r2SCAN, for the best-conducting or the mean polarisation gives monoclinic Ca2Pd2Ga in #15 a lowest plasmon excitation energy (polarization-averaged or polarized along the best-conducting direction) of 10.74 eV.
r2SCAN, from the optical spectrum gives orthorhombic Hf3CTe in #63 a Drude plasma frequency of 2.63 eV.
DFT-HSE06 gives Sm4O4Se3 in Amm2 (remark: 4f levels left out) a computed bandgap energy of 2.14 eV. Experiment gives it a band gap of 1.9 eV (diffuse reflectance).
a learned potential, which relaxed it where DFT didn't predicts that hexagonal LaPd7B2 in #187 has a MLIP-relaxed volume of 17.83 Å3/atom, a formation energy after relaxation with a machine-learned potential only of -0.242 eV per atom and a ML-predicted energy above hull at the ML-relaxed geometry of 282 meV/atom.
r2SCAN+rVV10 predicts that monoclinic Ta2B2O7(C2O4) in #8 has a lowest optic-mode frequency ω_opt,min of 46 cm-1, a highest zone-centre vibrational frequency including the LO shift of 1788 cm-1, a total width Δω of the hyperbolic spectral ranges of 781 cm-1 and a lowest polar phonon frequency of 53 cm-1.
DFT-r2SCAN predicts that orthorhombic SrZnH4 in #36 has a ΔE_f of -0.35 eV per atom.
DFT-r2SCAN predicts that monoclinic Y5Pt2 in #15 has a calculated density of 7.25 g cm⁻³, a signed distance to the hull of all other phases (positive above) of 3 meV/atom, an E_coh per atom of 5.42 eV per atom and a D(E_F) of 1.08 per eV per atom.
r2SCAN+rVV10 gives Cs2KBiCl6 in R-3 an ε(0) of 8.0.